Calculated properties

Q: What does r²SCAN+D3(BJ) give for the alpha-CdSO4 (100) surface in Pmn2_1 (slab thickness = 6.5 Å)?
A: The CBM depth below vacuum is 4.29 eV.

Q: What does HSE06@PBE give for the zinc-blende GaP (110) surface (slab thickness = 9.6 Å)?
A: The CBM depth below vacuum is 4.11 eV.
Measurements on it find an electron affinity of 3.45 eV (single crystal, (110) face, cleaved surface, approximate preliminary value, photoemission).

Q: What does PBEsol give for the wurtzite CdO (10-10) surface in P6_3mc (slab thickness = 12.6 Å)?
A: The CBM depth below vacuum is 5.43 eV.

Task: estimate the HSE06 result for the trigonal Al2BAs3 (11-20) surface in P3m1 (slab thickness = 7.7 Å).
Answer: CBM depth below vacuum 4.09 eV

Q: What does HSE06@PBE give for the (11-20) surface of Zn2SSe in R3m (5.8 Å film)?
A: The CBM depth below vacuum is 3.40 eV.

Task: estimate the PBEsol result for the monoclinic ordered Hf0.5Ti0.5O2 (001) surface in P2/c (slab thickness = 10.2 Å).
Answer: CBM depth below vacuum 4.08 eV

Task: estimate the PBEsol result for the (010) surface of ZrTiO4 in Pc (9.9 Å film).
Answer: CBM depth below vacuum 3.97 eV

Task: estimate the r2SCAN result for an atomically thin sheet of rhombohedral Sb2Te3 in R-3m (2-layer).
Answer: CBM depth below vacuum 4.22 eV

Task: estimate the PBEsol result for the rhombohedral ordered HgSe0.5Te0.5 (11-20) surface in R3m (slab thickness = 9.1 Å).
Answer: CBM depth below vacuum 4.50 eV

Task: estimate the RPBE result for the tetragonal ordered Cd0.8Hg0.2Te (100) surface in I-4 (slab thickness = 5.1 Å).
Answer: CBM depth below vacuum 3.25 eV

Task: estimate the PBE result for a sheet of SnSb2Te4 in R-3m (2 layers).
Answer: CBM depth below vacuum 4.32 eV

Q: What does revTPSS give for the monoclinic InAl2AsSb2 (010) surface in Cm (slab thickness = 8.7 Å)?
A: The CBM depth below vacuum is 3.99 eV.

Q: What does PBE give for a film with its surfaces parallel to the (100) planes of SiO2 (≈8-Å-thick layer)?
A: The CBM depth below vacuum is 4.08 eV.

Q: What does r2SCAN give for the trigonal Tl2TiF6 (11-20) surface in P-3m1 (slab thickness = 11.8 Å)?
A: The CBM depth below vacuum is 4.04 eV.

Q: What does WC give for the trigonal ordered Mg0.5Cd0.5Te (11-20) surface in P3m1 (slab thickness = 4.6 Å)?
A: The CBM depth below vacuum is 2.83 eV.

Task: estimate the WC result for an atomically thin sheet of monoclinic AlNbAs2Br2 in Pm (1-layer-thick film) (remark: doubtful).
Answer: CBM depth below vacuum 4.93 eV

Q: What does HSE06@PBE give for a (11-20) film of GaAlPSb (about 8 Å thick (on the ordered crystal's own axes))?
A: The CBM depth below vacuum is 3.63 eV.

Task: estimate the LDA result for a sheet of HfZrN2I2 in R3m (3 layers) (remark: doubtful).
Answer: CBM depth below vacuum 4.37 eV

Q: What does PBEsol give for the orthorhombic MgZn2O3 (100) surface in Cmc2_1 (slab thickness = 14.6 Å)?
A: The CBM depth below vacuum is 4.69 eV.

Q: What does PBE give for the trigonal PtSeTe (11-20) surface in P3m1 (slab thickness = 3.9 Å)?
A: The CBM depth below vacuum is 3.93 eV.

Q: What does r²SCAN+D3(BJ) give for the (11-20) surface of MgGeN2 in R3m (6.4 Å film)?
A: The CBM depth below vacuum is 3.90 eV.

Task: estimate the r2SCAN result for the trigonal SnO2 (0001) surface in P3_221 (slab thickness = 10.4 Å).
Answer: CBM depth below vacuum 5.33 eV
When SnO2 (P42/mnm) is measured, the electron affinity is 4.5 eV.

Task: estimate the PBEsol result for a film with its surfaces parallel to the (010) planes of KO3Cl (≈8 Å thick, O → Se substitution at the outermost O sites).
Answer: CBM depth below vacuum 3.38 eV

Q: What does PBEsol give for the orthorhombic Ga2AlAs3 (100) surface in Imm2 (slab thickness = 6.0 Å)?
A: The CBM depth below vacuum is 4.96 eV.

Q: What does r2SCAN give for the rhombohedral ordered Sc0.75Al0.25N (11-20) surface in R-3m (slab thickness = 6.2 Å)?
A: The CBM depth below vacuum is 2.29 eV.

Q: What does PBEsol give for a sheet of Hf2SeS3?
A: The CBM depth below vacuum is 5.28 eV.

Task: estimate the optB88-vdW result for an atomically thin sheet of α-SnSe (4-layer).
Answer: CBM depth below vacuum 3.88 eV
As measured, SnSe (orthorhombic (GeS-type, Pnma)) has an electron affinity of 4.03 eV ((100) face, photoemission plus optical absorption).

Q: What does PBE+D3(BJ) give for the hexagonal NaBaBi (10-10) surface in P-62m (slab thickness = 22.3 Å)?
A: The CBM depth below vacuum is 2.29 eV.

Q: What does HSE06 give for an atomically thin sheet of rhombohedral Zn2PBr in R3m (1-layer-thick film) (remark: doubtful)?
A: The CBM depth below vacuum is 3.30 eV.

Q: What does PBEsol give for the CuPt-type GaAs0.5Sb0.5 (11-20) surface (slab thickness = 8.3 Å)?
A: The CBM depth below vacuum is 4.00 eV.

Task: estimate the PBE result for the (110) surface of zinc-blende InSb in F-43m (9.4 Å film).
Answer: CBM depth below vacuum 3.87 eV
As measured, the (110) surface of InSb (F-43m) has an electron affinity of 4.59 eV (single crystal, (110) face, photoelectric threshold minus gap).

Task: estimate the r2SCAN result for the (100) surface of LiInO2 in I41/amd (8.7 Å film).
Answer: CBM depth below vacuum 3.24 eV